DFT results

crystal & symmetry & system & functional & remark & result & expt. \\
\hline
orthorhombic B$_3$AlP$_3$As & Amm2 & - & MS0 & - & theoretical VBM–CBM gap 0.43 eV & - \\
TaRh2Al3 & P4/mmm & - & PET-MAD-S 1.6 (machine-learned potential) & - & atomic volume 14.3 Å³ per atom & - \\
orthorhombic Sb$_2$Se$_3$ & Pnma & -1% strain applied along the [001] axis & rVV10 & without LO-TO splitting & highest Γ-point phonon frequency 205 cm^-1 & unstrained Sb2Se3 (orthorhombic Pbnm, Pnma): highest zone-centre phonon = 213.3 cm⁻¹ (single crystal, Raman spectroscopy) \\
Al2PSb & R3m & - & GGA-PBEsol & - & atomic volume 24.6 Å³ per atom & - \\
tetragonal BaAgGa$_3$ & I$\bar{4}$m2 & fixed BaMgGa$_3$ cell & vdW-DF2 & - & density of states within about 0.2 eV of the Fermi energy 0.500 states/eV per atom & - \\
TiRu3C2N2 & I4/mmm & - & PET-MAD-S 1.6 (machine-learned potential) & without LO-TO splitting & highest Γ-point phonon frequency 561 cm^-1 & - \\
Ta2CoAl3 & R-3m & -0.5% uniaxial strain along [11-20] & TM & - & theoretical VBM–CBM gap 0.00 eV & - \\
tetragonal CaAgGa$_2$Ge & I4mm & - & AM05 & - & density of states within about 0.2 eV of the Fermi energy 0.235 states/eV per atom & - \\
rhombohedral Ba$_2$SrSc$_4$O$_9$ & R$\bar{3}$m & - & GGA-PBEsol & doubtful: the cell and its end members may not have kept one structure & mixing energy relative to Ba$_3$Sc$_4$O$_9$ and Sr$_3$Sc$_4$O$_9$ in the R$\bar{3}$m structure 12.15 meV per atom & - \\
AuS2Cl & C2221 & - & LDA & doubtful: it includes the strain energy of another functional's geometry & formation energy per atom -0.25 eV/atom & - \\
MgSc2C & R-3m & - & MACE-MPA-0 (machine-learned potential) & - & formation energy per atom -0.40 eV/atom & - \\
IrNiGe2 & Pmc21 & - & GGA-PBEsol & - & formation energy per atom -0.36 eV/atom & - \\